NiCo2Si6 (space group No. 139) (+1% biaxial strain in the (100) plane) was studied in optB88-vdW, where its density of states within about 0.2 eV of the Fermi level equals 0.264 states/eV per atom.

Within PBE, V3Ta2CN4 (space group No. 156) (+2.4% biaxial strain in the (10-10) plane) is found to have a density of states within about 0.2 eV of the Fermi level of 0.400 states/eV per atom, an energy relative to the unstrained cell of 24.50 meV/atom and a mean in-plane stress, positive in tension of 16.09 GPa.

Within HSE06, GeSiO4 (space group Cmmm) is found to have a computed band gap of 4.70 eV.

Within RPBE, ordered TaAs0.5P0.5 (space group No. 44) is found to have a density of states within about 0.2 eV of the Fermi level of 0.132 states/eV per atom.

Within PBEsol, AlTi4N3 MAX phase (-2% biaxial strain in the (0001) plane) is found to have a strain normal to the (0001) plane of 1.164 %.

Within HSE06, Cs4P2S5 (space group No. 8) is found to have a computed smallest direct gap of 3.107 eV.

Within MACE-MPA-0+D3(BJ) (machine-learned potential), Hf2LaKO6 (space group No. 38) is found to have a volume of 13.9 Å³/atom.

Within MACE-MPA-0 (machine-learned potential), MoRuSi4 (space group No. 67) is found to have a formation energy of -0.42 eV/atom.

Heusler InAu2Lu was studied in RPBE, where its density of states within about 0.2 eV of the Fermi level equals 0.424 states/eV per atom and its mean Fermi velocity equals 9.013 10⁵ m/s.

Within r²SCAN, a sheet of HfSnTe4 (remark: doubtful) is found to have a density of states within about 0.2 eV of the Fermi level of 0.252 states/eV per atom.

Within PBEsol, Ge5Si9 (space group R3m) (-3% biaxial strain in the (0001) plane) is found to have a computed band gap of 0.00 eV.

MgScPtSi (space group P63mc) was studied in PBEsol, where its lattice constant a equals 4.306 Å, its lattice constant c equals 8.622 Å, its density equals 7.015 g/cm³, its mean distance to the nearest neighbour equals 2.653 Å, its shortest distance from Pt to its first shell of neighbours equals 2.486 Å and its longest distance from Pt to its first shell of neighbours equals 2.486 Å.

Within PET-OMAD-S (machine-learned potential), HgMoTa2 (space group No. 225) (remark: doubtful: the cell is unstable against strain in DFT) is found to have an elastic constant C11 of 175.2 GPa, an elastic constant C12 of 217.3 GPa and an elastic constant C44 of 39.15 GPa.

Cd6S5Se (space group No. 156) was studied in PBEsol, where its formation energy equals -0.61 eV/atom.

ordered Cs0.5Li1.5S (space group No. 164) was studied in MS2, where its hole mass (harmonic mean over directions) equals 2.687 m_e, its shear modulus (Hill average) equals 4.02 GPa, its Young's modulus (Hill average) equals 10.38 GPa, its elastic constant C11 equals 14.79 GPa and its elastic constant C12 equals 7.37 GPa.

Within LAK, Cu4SnAs10 (space group R3m) (remark: doubtful: it includes the strain energy of another functional's geometry) is found to have a formation energy of -0.01 eV/atom.

Ni6FeMn (space group No. 123) (+2.4% biaxial strain in the (110) plane) was studied in PET-OMat-S (machine-learned potential), where its energy relative to the unstrained cell equals 14.03 meV/atom and its mean in-plane stress, positive in tension equals 8.143 GPa.

Experimentally, Hf0.2Ti0.8N (alloy, Fm-3m) has a Young's modulus of 447 GPa (film, Berkovich nanoindentation). Within SevenNet-l3i5 (machine-learned potential), ordered Hf0.2Ti0.8N (space group No. 166) is found to have a shear modulus (Hill average) of 135.0 GPa, a Young's modulus (Hill average) of 348.4 GPa, an elastic constant C11 of 441.3 GPa, an elastic constant C12 of 182.6 GPa, an elastic constant C13 of 200.7 GPa and an elastic constant C33 of 443.9 GPa.

AgMnP (space group No. 189) was studied in MACE-MPA-0 (machine-learned potential) (remark: not the ground state; without LO-TO splitting), where its highest zone-center phonon equals 283 cm-1.

Pd4GeSi3 (space group R3) (on the lattice of Co4GeSi3) was studied in PBE, where its mean distance to the nearest neighbour equals 2.376 Å and its mean distance from the Pd site to its 13 nearest neighbours equals 2.571 Å.

Measurements on Nb2O5 (phase not stated) find a band gap of 3.4 eV (n-type). Within HSE06@PBE, niobium pentoxide (Nb2O5) (space group No. 25) (+1.5% biaxial strain in the (001) plane) is found to have a computed band gap of 3.18 eV.

ordered In0.25Ga0.75Te (space group No. 156) (+1.5% biaxial strain in the (0001) plane) was studied in LDA, where its computed band gap equals 0.00 eV.

Fe2Co2MnO8 (space group C2221) was studied in PBE+U, where its magnetic moment equals 0.39 μB/atom.

Within GFN1-xTB (tight binding), NbWS2Se2 (space group No. 156) (remark: doubtful: it relaxed to a cell whose proportions differ from the given one's by over 8%) is found to have a volume of 17.3 Å³/atom.

A sheet of SnSSe (+2.4% uniaxial strain along a shortest lattice vector, other dimensions held) was studied in r²SCAN, where its mean distance to the nearest neighbour equals 2.622 Å, its height between the outermost atoms equals 3.006 Å, its shortest distance from S to its first shell of neighbours equals 2.590 Å and its longest distance from S to its first shell of neighbours equals 2.630 Å.

In experiments on unstrained Fe (Im-3m), the volume is 11.70 Å³/atom (8 K, diffraction). Within PET-OMat-S (machine-learned potential), bcc Fe (space group Im-3m) (+3% biaxial strain in the (111) plane) is found to have a volume of 11.9 Å³/atom.

Within PBEsol, W2Ta2CN3 (space group No. 8) (on the lattice of Ta2Nb2CN3) is found to have a density of states within about 0.2 eV of the Fermi level of 0.453 states/eV per atom.

Within PBE, SnHfO4 (space group No. 123) is found to have a computed band gap of 0.74 eV.

Within PET-OMAD-S (machine-learned potential), ordered CsAuBr1.5Cl1.5 (space group No. 42) (remark: without LO-TO splitting) is found to have a highest zone-center phonon of 329 cm-1.

Within r²SCAN, LiFeHf2O6 (space group Amm2) (remark: not the ground state) is found to have a volume of 13.6 Å³/atom.

Within LDA, ordered Hf0.25Zr0.75N (space group No. 65) is found to have a density of states within about 0.2 eV of the Fermi level of 0.334 states/eV per atom.

Within PBE, Ge2Si9C (space group No. 156) is found to have a density of states within about 0.4 eV of the Fermi level of 0.076 states/eV per atom.